Calculated properties

orthorhombic CsMgAuS2 in Cmme, no. 67 was studied in DD-PBE0, where its calculated lowest direct bandgap equals 3.592 eV. Within HSE, cubic CaPdF6 in Fm-3m, no. 225 (under biaxial strain of +3% in the (111) plane) is found to have a calculated lowest direct bandgap of 4.293 eV. Experiment gives unstrained HfO2 (monoclinic, P21/c) a smallest direct gap of 5.61 eV (powder, 300 K, diffuse reflectance). tetragonal HfO2 (uniaxial strain ε = +3% along [001]) was studied in GGA-PBEsol, where its calculated lowest direct bandgap equals 4.672 eV. NaBa2CsCl6 in R3 was studied in HSE, where its calculated lowest direct bandgap equals 6.449 eV. hexagonal Y2CN2O2 in P63/mmc, no. 194 was studied in r²SCAN, where its calculated lowest direct bandgap equals 4.378 eV. Cs3AsO4 in P63 was studied in BLYP, where its calculated lowest direct bandgap equals 2.682 eV. Within HSEsol+SOC, cubic LaRhTe in F-43m, no. 216 (with the lattice vectors of ScRhTe) is found to have a calculated lowest direct bandgap of 1.400 eV. cubic Ra2ZnSO6 in Fm-3m, no. 225 was studied in HSE (remark: doubtful), where its calculated lowest direct bandgap equals 1.166 eV. Within CAM-B3LYP, tetragonal Zr2N2O in I4/mmm, no. 139 is found to have a calculated lowest direct bandgap of 6.096 eV. Experiment gives Si (Fd-3m) a smallest direct gap of 3.4 eV (300 K). hexagonal diamond Si in P63/mmc was studied in GGA-PBEsol, where its calculated lowest direct bandgap equals 0.963 eV. Within HSE, monoclinic SrCaSn3O8 in Cm, no. 8 is found to have a calculated lowest direct bandgap of 4.529 eV. monoclinic BiSb3STe5 in Pm, no. 6 was studied in rVV10 (remark: doubtful: the gap is so narrow that the bands may be crossed or inverted), where its calculated lowest direct bandgap equals 0.080 eV.